formula & symmetry & system & method & remark & result & expt. \\
\hline
triclinic As3GaIn4P2 & P1 & neutral vacancy on the P sublattice (VP) (next to 1 Ga and 3 In), periodic cell with 30 atoms & PBEsol & doubtful & net spin magnetization integrated over the cell 0.498 μB; largest local spin magnetic moment μ_spin 0.045 μB & - \\
half-Heusler LiMgN & - & neutral vacancy on the N sublattice (VN), periodic cell with 48 atoms & DD-r²SCANH & - & calculated largest gap near EF 3.002 eV; calculated HOMO-LUMO gap 0.000 eV & undoped LiMgN (alloy, Fm-3m): band gap = 3.2 eV (photoacoustic spectroscopy) \\
rhombohedral CoIr2Ti4 & R-3m & (10-11) surface plane, d_slab = 10.9 Å & PBEsol & - & magnetization M 0.00 Bohr magnetons per atom & - \\
GdAgCu4 & F-43m & neutral H interstitial, 24-atom cell & PBEsol & doubtful: the result may have an error that comes from the set-up or the analysis & largest local spin magnetic moment μ_spin 6.994 μB & - \\
pseudobrookite-type Al2O5Ti & - & - & r2SCAN & - & a 3.596 Å; lattice constant b 9.348 Å; length of lattice vector c 9.665 Å & a = 3.593, b = 9.431, c = 9.637 Å (orthorhombic pseudobrookite type, powder, 300 K, Cmcm setting, time-of-flight neutron diffraction, on the paper's own axes) \\
monoclinic C5Nb2Ta4 & C2/m & (110) surface plane, d_slab = 13.5 Å & BEEF-vdW & - & electronic density of states near the Fermi level (within about 0.2 eV) 0.427 states/eV per atom & - \\
YSi3 & I4/mmm & Yb substituting for Y (site 1 of 2), 1 in 8 & HSE06 & - & electronic density of states near the Fermi level (within about 0.4 eV) 0.286 states/eV per atom & - \\
W4Rh5Zn & P4/mmm & - & PBEsol & - & E_f -0.25 eV atom⁻¹ & - \\
Hf2TiSe6 & P-31m & - & optB86b-vdW & - & calculated band gap 0.00 eV & - \\
TiPtAuCu & I-4m2 & neutral Cu-on-Ti antisite, 32-atom cell & vdW-DF & - & electronic density of states near the Fermi level (within about 0.4 eV) 0.626 states/eV per atom & - \\
monoclinic AlBiTe3 & P2_1/m & - & r²SCAN+D3(BJ)-ATM & - & E_f -0.30 eV atom⁻¹ & - \\
orthorhombic Ge5MoN8 & Pmma & two dopants in close proximity & MS0 & doubtful: it includes the strain energy of another functional's geometry & pair association energy (negative favors association) -1.152 eV & - \\